Computed values

compound, symmetry, case, theory, remark, volume [Å^3/atom], experiment
Na2YBiSe4, P2/m, -, r²SCAN, -, 26.3, -
AuN₂P, I-42d, -, r²SCAN, -, 11.2, -
C₂Zr₃, P-3m1, "(11-20) biaxial strain, ε = -1.5%", HSE06, -, 15.2, -
MgO₄Ru, P2/c, -, PBEsol, -, 10.6, -
BaO₄Y₂, Fd-3m, -, PET-OMat-S (machine-learned potential), -, 18.0, -
L11-ordered AuCu, -, -, r²SCAN, doubtful: two programs disagree under PBEsol, 14.8, AuCu (P4/mmm): volume 14.39 Å³/atom (diffraction)
BiSSb₃Te₅, Pm, under uniaxial strain of +1.2% in the [001] direction, rVV10, -, 33.4, -
CdZn4SeTe4, R3m, -1.2% biaxial strain in the (10-10) plane, r²SCAN, -, 28.2, -